At the PET-OMat-S (machine-learned potential) level, α-manganese monotelluride [P6₃/mmc] (remark: doubtful: it relaxed to a cell whose proportions differ from the given one's by over 8%) shows an atomic volume of 23.2 Å^3/atom. Measurements on MnTe (P63/mmc) find a volume of 26.62 Å³/atom (diffraction).